DFT results

AlB2N3 (#119) (at 6 GPa) was studied in PET-MAD-S 1.6 (machine-learned potential), where its mean lattice thermal conductivity at 300 K equals 232.7 W/(m K), its lattice thermal conductivity across the c axis at 300 K equals 269.1 W/(m K) and its mean lattice thermal conductivity at 300 K with a single isotope of each element equals 250.8 W/(m K). Within SOGGA, Ni2PtTi (#123) is found to have a resistivity times mean free path, ρλ (mean over directions) of 36.04 10⁻¹⁶ Ω m², a resistivity times mean free path, ρλ (in the basal plane) of 33.06 10⁻¹⁶ Ω m², a resistivity times mean free path, ρλ (along c) of 43.98 10⁻¹⁶ Ω m², a Poisson's ratio (Hill average) of 0.277, a longitudinal speed of sound in a polycrystal of 5.798 km/s and a transverse speed of sound in a polycrystal of 3.221 km/s. Within PET-MAD-S 1.6 (machine-learned potential), Al4NAs2Sb (#82) is found to have a lowest optical phonon at the zone centre (negative if imaginary) of 103.6 cm⁻¹. Within PBEsol, baddeleyite TiO2 (+1.5% biaxial strain in the (001) plane) is found to have an energy relative to the unstrained cell of 5.287 meV/atom and a mean in-plane stress, positive in tension of 5.715 GPa. Ag2ZnSc (#99) was studied in HSE06, where its calculated band gap equals 0.00 eV. Within PET-OMat-S (machine-learned potential), GaPdAg (#187) is found to have an elastic constant C44 of 35.46 GPa, a Poisson's ratio (Hill average) of 0.357, a longitudinal speed of sound in a polycrystal of 4.036 km/s, a transverse speed of sound in a polycrystal of 1.903 km/s and an elastic Debye temperature of 250.8 K. Within r²SCAN+D3(BJ), Rb2P3N3 (#69) is found to have a formation energy of 0.03 eV/atom. Within r2SCAN, Na4SSe (#123) is found to have a density of 2.308 g/cm³, a mean distance to the nearest neighbour of 2.854 Å, a lattice constant a of 4.687 Å, a lattice constant c of 6.649 Å and a mean distance from the Na site to its 10 nearest neighbours of 3.140 Å. Within PBEsol, InGa5BAs7 (R3m) (+1.5% uniaxial strain along [0001]) is found to have a volume of 22.3 Å³/atom. Within HSEsol, Nb2S (#129) (+3% uniaxial strain along [110], other dimensions held) is found to have a density of states within about 0.2 eV of the Fermi level of 0.485 states/eV per atom. Within r2SCAN, Zn2GeSiP4 (#121) is found to have a density of 3.812 g/cm³, a mean distance to the nearest neighbour of 2.301 Å, a lattice constant a of 5.320 Å, a lattice constant c of 10.94 Å and a mean distance from the P site to its 4 nearest neighbours of 2.326 Å. Within PBEsol, YMg5 (#65) (+2.4% shear strain between [001] and [100]) (remark: without LO-TO splitting) is found to have a highest zone-center phonon of 235 cm-1. VTa5 (#65) (+2.25% biaxial strain in the (010) plane, other dimensions held) was studied in HSE06, where its calculated band gap equals 0.00 eV. Within MACE-MPA-0 (machine-learned potential), Sn2HfGeO8 (#35) is found to have a formation energy of -2.24 eV/atom. Within r2SCAN, Hf2C (#166) is found to have a bulk modulus of 141 GPa. Within PET-OMAD-S (machine-learned potential), GaCuSe2 (#115) is found to have a volume of 21.5 Å³/atom. In the lab, GaCuSe2 (I-42d) shows a volume of 21.76 Å³/atom (293 K, diffraction).